First-principles data

PBE predicts that Mo₂Nb (space group No. 139) has a C13 of 143.2 GPa, a C33 of 394.0 GPa, a C44 of 82.68 GPa, a νH of 0.312, an isotropic aggregate VP of 6.136 km s⁻¹ and a shear sound speed (polycrystalline) of 3.208 km s⁻¹.

PBEsol gives C₄NbSi₂Ta (space group No. 156) (40% unlike-species pairs, P3m1 ordering) a cell length a of 3.204 Å, a lattice constant c of 10.96 Å, a volumetric mass density of 6.441 g cm⁻³ and an average nearest-neighbor distance of 1.956 Å.

PBEsol predicts that AlSb (aluminum antimonide) (space group No. 205) has a relative energy vs. the sphalerite-type polymorph of 87.55 meV/atom.

MACE-MPA-0 (machine-learned potential) predicts that AlC₅Ta₃Zr (space group No. 160) (-0.75% axial strain in the [0001] direction) has an E_strain of 0.907 meV/atom and a uniaxial stress (+ tensile, − compressive) of -3.418 GPa.

PBE+U predicts that ordered Mg₀.₅Zn₀.₅O (space group No. 187) (ε_biax = -0.75% in the (10-10) plane) has a theoretical band gap of 1.80 eV. Experimentally, Mg0.5Zn0.5O (alloy) has a band gap of 4.5 eV (film, metastable solid solution).

PBEsol gives a sheet of V3S2Se4 a N(E) within ~0.2 eV of EF of 0.551 states/eV per atom, a spin polarization near the Fermi level of -17.91 % and a maximum spin magnetic moment on a single atom of 0.599 Bohr magnetons.

PBE gives γ-germanium nitride (space group No. 227) a νH of 0.202, a calculated Vickers hardness (empirical relation) of 23.82 GPa, an isotropic aggregate VP of 8.170 km s⁻¹, a shear sound speed (polycrystalline) of 4.991 km s⁻¹ and a θD^el of 755.1 K. In the lab, it shows a Vickers hardness of 28 GPa (load 1 N).

MACE-MPA-0 (machine-learned potential) predicts that CoGeRuSi (space group No. 31) has an isotropic shear modulus μ (Hill approximation) of 85.65 GPa, an aggregate Young's modulus Y (VRH) of 218.9 GPa, a νH of 0.278, an isotropic aggregate VP of 5.918 km s⁻¹, a shear sound speed (polycrystalline) of 3.281 km s⁻¹ and a θD^el of 455.8 K.

GFN1-xTB (tight binding) predicts that C₂Ge₃Si₄Sn (space group No. 8) (-2% axial strain in the [001] direction) has a theoretical band gap of 0.00 eV.

PBE gives KO₆TaTi₂ (space group No. 99) (under 15 GPa) (remark: not the ground state) a cell volume per atom of 11.6 A^3/atom.

PBE predicts that GeTe (germanium telluride) (space group No. 225) (at the lattice parameters of MnTe) has a theoretical band gap of 0.00 eV. Experimentally, unstrained GeTe (R3m) has an optical gap of 0.8 eV (crystalline, approximate absorption edge, probably Burstein-shifted above the true gap).

PET-OMat-S (machine-learned potential) gives a freestanding sheet of MoS₂ (molybdenum disulfide) (remark: without LO-TO splitting) a top zone-centre optical mode of 460 cm^-1.

r2SCAN gives NbO₆Sr₂Ti (space group No. 123) (+1.5% shear, axes [110] and [001]) a N(E) within ~0.2 eV of EF of 0.197 states/eV per atom, an E_strain of 0.820 meV/atom and a σ_shear of 1.390 GPa.

SCAN gives a freestanding sheet of ordered W₀.₅Mo₀.₅Se₂ (in-plane uniaxial ε = +2.25%, ⊥ shortest lattice translation) an EA of 3.99 eV.

r2SCAN predicts that MoN₂Ti (space group No. 194) (under 12 GPa) has a theoretical band gap of 0.00 eV.

PBEsol gives TaVO4 (space group I41md) a formation energy of -2.70 eV per atom.